First-principles data

According to MACE-MPA-0 (machine-learned potential), SnSi2C3 [P3m1] has a Hill shear modulus of 107.3 GPa, an isotropic Young's modulus in the Voigt–Reuss–Hill (VRH) scheme of 266.7 GPa, a second-order elastic constant C11 of 319.1 GPa, a second-order elastic constant C12 of 83.75 GPa, a second-order elastic constant C13 of 88.38 GPa and a second-order elastic constant C33 of 409.3 GPa.

At the PET-MAD-S 1.6 (machine-learned potential) level, Ta4NbC5 [P-6m2] shows a Hill shear modulus of 100.1 GPa, an isotropic Young's modulus in the Voigt–Reuss–Hill (VRH) scheme of 261.1 GPa, a second-order elastic constant C11 of 404.5 GPa, a second-order elastic constant C12 of 91.44 GPa, a second-order elastic constant C13 of 127.8 GPa and a second-order elastic constant C33 of 523.0 GPa.

According to PET-OMat-S+D3(BJ) (machine-learned potential), TiSn3S3Se5 [Pm] has a Hill shear modulus of 18.73 GPa, an isotropic Young's modulus in the Voigt–Reuss–Hill (VRH) scheme of 47.78 GPa and a ν_VRH of 0.275.

According to PET-OMat-S (machine-learned potential), NiS [P42/mmc] (on the lattice of PtS) has a Hill shear modulus of 29.95 GPa, an isotropic Young's modulus in the Voigt–Reuss–Hill (VRH) scheme of 72.68 GPa, a second-order elastic constant C11 of 77.36 GPa, a second-order elastic constant C12 of 11.08 GPa, a second-order elastic constant C13 of 23.59 GPa and a second-order elastic constant C33 of 123.2 GPa.

At the SevenNet-0 (machine-learned potential) level, ZrGe₂SiTe₈ [C2/m, no. 12] (remark: doubtful: it relaxed to a cell whose proportions differ from the given one's by over 8%) shows a Hill shear modulus of 10.52 GPa and an isotropic Young's modulus in the Voigt–Reuss–Hill (VRH) scheme of 28.79 GPa.

At the PET-OMat-S (machine-learned potential) level, ordered Ba₀.₅Ca₀.₅Mg₂Bi₂ [P2/m, no. 10] shows a Hill shear modulus of 19.62 GPa, an isotropic Young's modulus in the Voigt–Reuss–Hill (VRH) scheme of 48.98 GPa, a ν_VRH of 0.248, a vL (polycrystal) of 3.241 km s⁻¹, a S-wave velocity of the polycrystalline material of 1.876 km s⁻¹ and a Debye temperature derived from elastic moduli of 193.1 K.

According to SevenNet-l3i5 (machine-learned potential), Hf3CrN4 [Pm-3m] (on the lattice of Hf3TiN4) has a Hill shear modulus of 93.95 GPa, an isotropic Young's modulus in the Voigt–Reuss–Hill (VRH) scheme of 248.4 GPa, a second-order elastic constant C11 of 421.2 GPa, a second-order elastic constant C12 of 138.0 GPa, a second-order elastic constant C44 of 70.97 GPa and a ν_VRH of 0.322.

According to MACE-MPA-0 (machine-learned potential), ordered AlP₀.₂₅As₀.₇₅ [Pc, no. 7] has a Hill shear modulus of 37.35 GPa, an isotropic Young's modulus in the Voigt–Reuss–Hill (VRH) scheme of 98.13 GPa, an ω_max(Γ) of the simulation cell of 388.0 cm^-1 and an energy relative to the I-42m ordering of 2.687 meV atom⁻¹.

According to PET-OMAD-S (machine-learned potential), Hg3Zn2Se2Te3 [R3m] has a Hill shear modulus of 15.31 GPa, an isotropic Young's modulus in the Voigt–Reuss–Hill (VRH) scheme of 41.36 GPa, a second-order elastic constant C11 of 67.51 GPa, a second-order elastic constant C12 of 32.80 GPa, a second-order elastic constant C13 of 33.40 GPa and a second-order elastic constant C33 of 84.32 GPa.

At the PET-OMat-S (machine-learned potential) level, NaNbSe₂ [P6₃/mmc, no. 194] shows a Hill shear modulus of 37.70 GPa, an isotropic Young's modulus in the Voigt–Reuss–Hill (VRH) scheme of 94.92 GPa, a second-order elastic constant C11 of 128.0 GPa, a second-order elastic constant C12 of 54.27 GPa, a second-order elastic constant C13 of 29.79 GPa and a second-order elastic constant C33 of 112.3 GPa.

At the MEAM (force field) level, MnFe2Co2 [Fmmm] shows a Hill shear modulus of 70.80 GPa and an isotropic Young's modulus in the Voigt–Reuss–Hill (VRH) scheme of 188.1 GPa.

At the PET-OMAD-S (machine-learned potential) level, zinc-blende GaSb [F-43m] shows a Hill shear modulus of 26.31 GPa, an isotropic Young's modulus in the Voigt–Reuss–Hill (VRH) scheme of 66.75 GPa, a second-order elastic constant C11 of 71.02 GPa, a second-order elastic constant C12 of 36.56 GPa, a second-order elastic constant C44 of 34.94 GPa and a ν_VRH of 0.269. In experiments on it, the shear modulus is 34.2 GPa (isotropic average of measured elastic constants), the Young's modulus is 85 GPa (polycrystal, 298 K), the C11 is 88.5 GPa (single crystal, 298 K, adiabatic), the C12 is 40.26 GPa (zincblende, 298 K), the C44 is 43.24 GPa (single crystal, 293 K, ultrasonic) and the Poisson's ratio is 0.248 (isotropic average of measured elastic constants).

At the DFT (PBEsol) level, GaAl₂As₂Sb [Imm2, no. 44] shows a Hill shear modulus of 36.43 GPa and an isotropic Young's modulus in the Voigt–Reuss–Hill (VRH) scheme of 91.98 GPa.

According to EAM (force field), Co₃Pd [P-6m2, no. 187] has a Hill shear modulus of 56.90 GPa, an isotropic Young's modulus in the Voigt–Reuss–Hill (VRH) scheme of 154.2 GPa, a second-order elastic constant C11 of 258.7 GPa, a second-order elastic constant C12 of 157.5 GPa, a second-order elastic constant C13 of 121.4 GPa and a second-order elastic constant C33 of 282.0 GPa.

According to rev-vdW-DF2, alpha-quartz SiO₂ has a Hill shear modulus of 41.84 GPa, an isotropic Young's modulus in the Voigt–Reuss–Hill (VRH) scheme of 96.20 GPa, a second-order elastic constant C11 of 83.62 GPa, a second-order elastic constant C12 of 20.53 GPa and a second-order elastic constant C13 of 22.26 GPa. As measured, it has a shear modulus of 44.3 GPa (295 K, Voigt-Reuss-Hill average of measured elastic constants), a Young's modulus of 76 GPa (quartz, single crystal, whisker, tensile along whisker axis), a C11 of 86.8 GPa (experiment quoted from Kushibiki et al.), a C12 of 6.9 GPa (quartz, single crystal, 293 K) and a C13 of 11.93 GPa (α-quartz).

According to PET-OMAD-S (machine-learned potential), Hg₃SeTe₂ [P3m1, no. 156] (on the lattice of Cd3SeTe2) has a Hill shear modulus of 11.38 GPa, an isotropic Young's modulus in the Voigt–Reuss–Hill (VRH) scheme of 31.55 GPa, a second-order elastic constant C11 of 66.80 GPa, a second-order elastic constant C12 of 38.23 GPa, a second-order elastic constant C13 of 33.67 GPa and a second-order elastic constant C33 of 71.52 GPa.

According to PET-OMat-S (machine-learned potential), ordered Cd₀.₅Mg₀.₅S₀.₇₅Te₀.₂₅ [P3m1, no. 156] has a Hill shear modulus of 15.43 GPa, an isotropic Young's modulus in the Voigt–Reuss–Hill (VRH) scheme of 41.67 GPa, a second-order elastic constant C11 of 67.18 GPa, a second-order elastic constant C12 of 36.51 GPa, a second-order elastic constant C13 of 35.14 GPa and a second-order elastic constant C33 of 68.90 GPa.

According to SevenNet-0+D3(BJ) (machine-learned potential), Cd2Zn2S3Se [R3m] has a Hill shear modulus of 17.31 GPa, an isotropic Young's modulus in the Voigt–Reuss–Hill (VRH) scheme of 47.60 GPa, a second-order elastic constant C11 of 89.76 GPa, a second-order elastic constant C12 of 48.24 GPa, a second-order elastic constant C13 of 46.49 GPa and a second-order elastic constant C33 of 111.3 GPa.

According to DFT (PBE), CdHg₂SeTe₂ [P3m1, no. 156] has a Hill shear modulus of 13.13 GPa, an isotropic Young's modulus in the Voigt–Reuss–Hill (VRH) scheme of 35.21 GPa, a second-order elastic constant C11 of 58.63 GPa, a second-order elastic constant C12 of 28.60 GPa, a second-order elastic constant C13 of 23.85 GPa and a second-order elastic constant C33 of 62.46 GPa.

According to PET-OMAD-S (machine-learned potential), HfMoN₂ [P-6m2, no. 187] has a Hill shear modulus of 123.0 GPa, an isotropic Young's modulus in the Voigt–Reuss–Hill (VRH) scheme of 322.4 GPa, a second-order elastic constant C11 of 435.6 GPa, a second-order elastic constant C12 of 195.3 GPa, a second-order elastic constant C13 of 211.1 GPa and a second-order elastic constant C33 of 456.2 GPa.

At the PBE+D3(BJ) level, ZrTe₂ [Pa-3, no. 205] shows a Hill shear modulus of 20.04 GPa, an isotropic Young's modulus in the Voigt–Reuss–Hill (VRH) scheme of 54.79 GPa, an energy relative to the 1T phase of 296.8 meV atom⁻¹, a ν_VRH of 0.367, a vL (polycrystal) of 3.828 km s⁻¹ and a S-wave velocity of the polycrystalline material of 1.753 km s⁻¹.

At the rev-vdW-DF2 level, ordered Sc₀.₅In₀.₅N [R-3m, no. 166] shows a Hill shear modulus of 105.7 GPa, an isotropic Young's modulus in the Voigt–Reuss–Hill (VRH) scheme of 266.2 GPa, a second-order elastic constant C11 of 367.8 GPa, a second-order elastic constant C12 of 106.2 GPa and a second-order elastic constant C13 of 93.54 GPa.

At the MACE-MPA-0 (machine-learned potential) level, Li2CSe3 [P63/mcm] (remark: doubtful: it relaxed to a cell whose proportions differ from the given one's by over 8%) shows a Hill shear modulus of 15.04 GPa, an isotropic Young's modulus in the Voigt–Reuss–Hill (VRH) scheme of 38.90 GPa, a second-order elastic constant C11 of 60.34 GPa, a second-order elastic constant C12 of 33.07 GPa, a second-order elastic constant C13 of 13.51 GPa and a second-order elastic constant C33 of 48.40 GPa.

At the DFT (PBEsol) level, BaCl₂ [Fm-3m, no. 225] (on the lattice of SrCl2) shows a Hill shear modulus of 14.72 GPa, an isotropic Young's modulus in the Voigt–Reuss–Hill (VRH) scheme of 40.77 GPa, a second-order elastic constant C11 of 84.52 GPa, a second-order elastic constant C12 of 45.97 GPa and a second-order elastic constant C44 of 12.28 GPa.

According to PET-OMat-S (machine-learned potential), FeZnSn₈ [C222, no. 21] has a Hill shear modulus of 19.83 GPa and an isotropic Young's modulus in the Voigt–Reuss–Hill (VRH) scheme of 52.52 GPa.

According to r2SCAN meta-GGA, CuAlC2O6 [R-3] has a Hill shear modulus of 28.42 GPa, an isotropic Young's modulus in the Voigt–Reuss–Hill (VRH) scheme of 78.52 GPa, a second-order elastic constant C11 of 272.2 GPa, a second-order elastic constant C12 of 86.46 GPa and a second-order elastic constant C13 of 59.15 GPa.

At the DFT (PBEsol) level, GeS [R3m] shows a Hill shear modulus of 36.87 GPa, an isotropic Young's modulus in the Voigt–Reuss–Hill (VRH) scheme of 89.12 GPa, a second-order elastic constant C11 of 123.9 GPa, a second-order elastic constant C12 of 27.64 GPa and a second-order elastic constant C13 of 31.27 GPa.

At the PET-MAD-S 1.6 (machine-learned potential) level, BaPbW2O8 [I-4] shows a Hill shear modulus of 15.95 GPa, an isotropic Young's modulus in the Voigt–Reuss–Hill (VRH) scheme of 44.37 GPa, a second-order elastic constant C11 of 96.13 GPa, a second-order elastic constant C12 of 72.26 GPa, a second-order elastic constant C13 of 48.56 GPa and a second-order elastic constant C33 of 86.37 GPa.

At the SevenNet-0 (machine-learned potential) level, MnCo₃ [P-6m2, no. 187] shows a Hill shear modulus of 94.53 GPa, an isotropic Young's modulus in the Voigt–Reuss–Hill (VRH) scheme of 246.4 GPa, a second-order elastic constant C11 of 412.1 GPa, a second-order elastic constant C12 of 240.5 GPa, a second-order elastic constant C13 of 88.27 GPa and a second-order elastic constant C33 of 298.8 GPa.

At the PET-OMat-S+D3(BJ) (machine-learned potential) level, ordered GaP₀.₅As₀.₅ [Pmn2₁, no. 31] shows a Hill shear modulus of 44.35 GPa, an isotropic Young's modulus in the Voigt–Reuss–Hill (VRH) scheme of 110.8 GPa, a ν_VRH of 0.249, a calculated Vickers hardness (empirical relation) of 6.696 GPa, a vL (polycrystal) of 5.294 km s⁻¹ and a S-wave velocity of the polycrystalline material of 3.059 km s⁻¹.

According to DFT (PBEsol), ordered TiTa₀.₅Nb₀.₅Ru₂ [P4/mmm, no. 123] has a Hill shear modulus of 76.11 GPa, an isotropic Young's modulus in the Voigt–Reuss–Hill (VRH) scheme of 207.3 GPa, a second-order elastic constant C11 of 360.6 GPa, a second-order elastic constant C12 of 177.4 GPa, a second-order elastic constant C13 of 211.0 GPa and a second-order elastic constant C33 of 325.9 GPa.

At the DFT (PBE) level, ordered Mg₀.₂₅Zn₀.₇₅Se [Pm-3m, no. 221] shows a Hill shear modulus of 38.84 GPa, an isotropic Young's modulus in the Voigt–Reuss–Hill (VRH) scheme of 97.99 GPa, a second-order elastic constant C11 of 126.9 GPa, a second-order elastic constant C12 of 39.20 GPa, a second-order elastic constant C44 of 35.82 GPa and a ν_VRH of 0.261.